Simulation summary

Ag2CaSrCl6 (space group R3)
functional: DFT-PBEsol
mean electron effective mass: 0.40 electron masses

Tl3Ga3SeS2Te3 (space group P1)
functional: r2SCAN+D3(BJ)
formation energy: -0.37 eV per atom

tetragonal In6AlN7 (space group I-4m2)
functional: DFT-PBEsol
shear modulus (Hill average): 58.50 GPa
Young's modulus (Hill average): 154.5 GPa
elastic constant C11: 241.5 GPa
elastic constant C12: 67.38 GPa
elastic constant C13: 122.4 GPa
elastic constant C33: 183.6 GPa

monoclinic MgAg2Al2 (space group C2/m), biaxially strained by +2.4% in the (001) plane
functional: PET-MAD-S 1.6 (machine-learned potential)
remark: without LO-TO splitting
highest zone-center phonon frequency: 312 cm⁻¹

orthorhombic BaTiS3 (barium titanium trisulfide) (space group Cmmm), at the lattice parameters of BaHfS3
functional: DFT-HSE06
theoretical band gap: 0.75 eV
observed: unstrained BaTiS3 (hexagonal room-temperature phase, P63cm): band gap = 0.3 eV (300 K, scanning tunnelling spectroscopy)

MnPtCu2 (space group I4/mmm), +4.5% uniaxial strain along [110]
functional: DFT-PBEsol
density of states within about 0.2 eV of the Fermi level: 0.414 states/eV per atom
mean Fermi velocity: 5.810 10⁵ m/s
spin polarisation near the Fermi level: -16.48 %
largest spin moment on one atom: 3.697 μB
energy relative to the unstrained cell: 12.76 meV/atom
uniaxial stress, positive in tension: 6.552 GPa

tetragonal RbCa4P2As (space group P4/mmm)
functional: DFT-PBEsol
remark: without LO-TO splitting
highest zone-center phonon frequency: 282 cm⁻¹

cubic W3Ti (space group Pm-3n)
functional: HSE12s
density of states within about 0.2 eV of the Fermi level: 0.883 states/eV per atom

rhombohedral In4AlAs3Sb2 (space group R3m)
functional: TM
remark: doubtful: it includes the strain energy of another functional's geometry
formation energy: -0.09 eV per atom

tetragonal Ti2MoSi (space group P42/mmc)
functional: PET-OMAD-S (machine-learned potential)
shear modulus (Hill average): 83.45 GPa
Young's modulus (Hill average): 214.2 GPa
elastic constant C11: 275.9 GPa
elastic constant C12: 110.8 GPa
elastic constant C13: 96.73 GPa
elastic constant C33: 324.2 GPa

tetragonal BaPd2P4 (space group I4/mmm), at the lattice parameters of BaNi2P4
functional: BEEF-vdW
density of states within about 0.2 eV of the Fermi level: 0.265 states/eV per atom

tetragonal V3S2 (space group I4/mmm), under 1.5 GPa pressure
functional: BEEF-vdW
volume: 14.8 Å³ per atom

Mg2PbO4 (space group Fd-3m)
functional: DFT (LDA)
hole mass (harmonic mean over directions): 1.552 m_e

Na2CdSTe (space group P3m1), +3.38% shear strain between [1-100] and [0001]
functional: DFT (LDA)
theoretical band gap: 1.13 eV

ZrAu5Sb (space group P4/mmm), on the lattice of ZrPt5Sb
functional: DFT-HSE06
density of states within about 0.2 eV of the Fermi level: 0.355 states/eV per atom

monoclinic Zr2Nb2CN (space group P2/m)
functional: SG4
formation energy: -0.91 eV per atom

orthorhombic NbMo4Si (space group Amm2), uniaxial strain ∥ [001]: +1%
functional: r2SCAN+SOC
volume: 15.5 Å³ per atom

monoclinic Rb2PbCd2Se4 (space group C2/m), uniaxial strain ∥ [010]: +3%
functional: WC
volume: 30.3 Å³ per atom

AgCr2BiBr8 (space group I422)
functional: DFT-PBEsol
remark: not the ground state; without LO-TO splitting
highest zone-center phonon frequency: 254 cm⁻¹

tetragonal WMoSn (space group I4/mmm), biaxially strained by -0.5% in the (001) plane
functional: CHGNet 0.3.0 (machine-learned potential)
remark: doubtful: it relaxed to a cell whose proportions differ from the given one's by over 8%; without LO-TO splitting
highest zone-center phonon frequency: 177 cm⁻¹

MgI2 (space group P63mc)
functional: HSE06+D3(BJ)
theoretical smallest direct gap: 4.796 eV

cubic tungstia
functional: HISS+SOC
theoretical smallest direct gap: 3.239 eV
observed: WO3 (P21/c): smallest direct gap = 3.5 eV (direct optical gap, photoelectrochemical)

tetragonal Ga2AlBSb4 (space group I-42m)
functional: DD-r2SCANH
theoretical band gap: 0.98 eV

rhombohedral Mg3ZnGe2O8 (space group R-3m)
functional: SevenNet-l3i5 (machine-learned potential)
bulk modulus: 159 GPa